Simulation summary

crystal, symmetry, system, functional, remark, result, measured
Cd5Hg2SeTe6, "Imm2, no. 44", -, r²SCAN, -, lattice constant a 4.603 Å; lattice constant b 32.20 Å; lattice constant c 6.486 Å; density 6.246 g/cm³; mean distance to the nearest neighbour 2.787 Å, -
Ba3MnSb3, "Cmce, no. 64", -, GGA-PBE, -, volume 39.0 Å³/atom, -
yttrium orthotantalate, "Cmmm, no. 65", -, SevenNet-l3i5 (machine-learned potential), -, lowest optical phonon at the zone centre (negative if imaginary) -132.7 cm⁻¹, -
Ba2PbHf3O9, "P4/mmm, no. 123", external pressure of 5 GPa, r²SCAN, -, calculated smallest direct gap 4.159 eV, -
SrPbSn2O6, "Pmm2, no. 25", -, r²SCAN, doubtful, hole mass (harmonic mean over directions) 1.696 m_e, -
KYS2, R-3m, -3% biaxial strain in the (0001) plane, GGA-PBE, -, strain normal to the (0001) plane 1.853 %, -
zinc orthosilicate-II, -, +1.2% [001] uniaxial strain, GGA-PBE, -, volume 11.7 Å³/atom, unstrained Zn2SiO4 (R-3): volume = 12.42 Å³/atom (diffraction)
AuCd, "P-6m2, no. 187", -, GGA-PBEsol, -, formation energy -0.11 eV/atom, AuCd (Pm-3m): formation enthalpy = -37.8 kJ/mol
CuGaSiO4, Cc, -, r²SCAN, -, shortest distance from Si to its first shell of neighbours 1.594 Å; longest distance from Si to its first shell of neighbours 1.690 Å, -
HfO2, P42/nmc, +1.6% biaxial strain in the (001) plane, GGA-PBE, -, "energy relative to the unstrained cell 9.703 meV/atom; mean in-plane stress, positive in tension 8.643 GPa", -
MgSn5O6, "Pm, no. 6", -, r2SCAN+D3(BJ), -, hole mass (harmonic mean over directions) 0.822 m_e, -
molybdenum(IV) sulfide, -, "2D slab, uniaxial strain εxx = +2%, x ∥ shortest lattice vector", GFN1-xTB (tight binding), -, lowest optical phonon at the zone centre (negative if imaginary) 235.4 cm⁻¹, -